According to r2SCAN+rVV10, ZrN in P6₃/mmc, no. 194 has a cell volume per atom of 12 A^3/atom. When ZrN (Fm-3m) is measured, the volume is 11.99 Å³/atom (diffraction).
At the r²SCAN level, Sr₁₂BiV₇O₃₂ in P1, no. 1 shows a cell volume per atom of 14 A^3/atom.
According to r²SCAN, Pt₂B in P6₃/mmc, no. 194 has a cell volume per atom of 13 A^3/atom.
At the HSE06 level, Cu₂Zn₅BeAl₂Se₄S₆ in C222, no. 21 shows a cell volume per atom of 20 A^3/atom.
At the r²SCAN level, LiTlO in Pnma, no. 62 shows a cell volume per atom of 17 A^3/atom.
At the r2SCAN+U+rVV10 level, ThTaMoO₆ in P2₁/c, no. 14 shows a cell volume per atom of 13 A^3/atom.
At the r2SCAN+rVV10 level, NaYMgGe₂Se₆ in P312, no. 149 shows a cell volume per atom of 27 A^3/atom.
At the HSE06 level, Ga23Ge2As12P11 in P3m1 (no spin) shows a cell volume per atom of 22 A^3/atom.
At the r2SCAN+rVV10 level, NaInGeSe4 in P21 shows a cell volume per atom of 30 A^3/atom.
At the r²SCAN level, BiRh2Te3 in P21 shows a cell volume per atom of 23 A^3/atom.
According to r²SCAN, Ag₃PbRu₄O₁₂ in R3m, no. 160 has a cell volume per atom of 13 A^3/atom.
At the r2SCAN+rVV10 level, Zr₅Bi₃ in P6₃/mcm, no. 193 shows a cell volume per atom of 24 A^3/atom.
According to r²SCAN, Ca₃Au₄Ga₇ in Immm, no. 71 has a cell volume per atom of 20 A^3/atom.
At the r²SCAN level, MgRh₂Pb in Pmma, no. 51 shows a cell volume per atom of 17 A^3/atom.
At the r2SCAN+rVV10 level, ZrCuSiAs-type LaZnAsO shows a cell volume per atom of 19 A^3/atom.
At the HSE06 level, SrGe2O5 in Cmce shows a cell volume per atom of 11 A^3/atom.
According to PBEsol, Y₂CdGa₃Ge in P3̄m1, no. 164 has a cell volume per atom of 21 A^3/atom.
At the HSE06 level, La₃YO₆ in R3̄, no. 148 shows a cell volume per atom of 17 A^3/atom.
At the r2SCAN+U level, Mg7Fe2O9 in C2 shows a cell volume per atom of 10 A^3/atom.
According to r2SCAN+U, SrBi2O4 in C2/c has a cell volume per atom of 19 A^3/atom.
According to B3LYP, Ni₂SiO₄ spinel has a cell volume per atom of 10 A^3/atom. In experiments on it, the volume is 9.30 Å³/atom (296 K, diffraction).
According to r²SCAN, Zr₈Rh₄B₁₉ in P3̄m1, no. 164 has a cell volume per atom of 10 A^3/atom.
According to r2SCAN+rVV10, Cs₂NiTe₃ in P2₁/m, no. 11 has a cell volume per atom of 39 A^3/atom.
According to r²SCAN, TaSi4N7 in P63mc has a cell volume per atom of 11 A^3/atom.
According to r2SCAN+rVV10, KBa2Mg2Mn3As5 in P4/nmm has a cell volume per atom of 24 A^3/atom.
At the r2SCAN+rVV10 level, Sc₅Te₄Se₄ in C2/m, no. 12 shows a cell volume per atom of 27 A^3/atom.
According to r²SCAN, WAl₂ in Immm, no. 71 has a cell volume per atom of 15 A^3/atom.
According to r²SCAN, Na₂La₂AlV₂O₁₀ in I4/mmm, no. 139 has a cell volume per atom of 11 A^3/atom.
At the r2SCAN+rVV10 level, KNi₄Sc₁₆Ge₄Te₁₆ in P2/m, no. 10 shows a cell volume per atom of 25 A^3/atom.
At the r²SCAN level, Zr₂Ni₆Rh in C2/m, no. 12 shows a cell volume per atom of 13 A^3/atom.
According to r2SCAN+rVV10, ScO(OH) in R3m (no spin) has a cell volume per atom of 10 A^3/atom.
According to r²SCAN, Al8CO4N4 in P63mc has a cell volume per atom of 10 A^3/atom.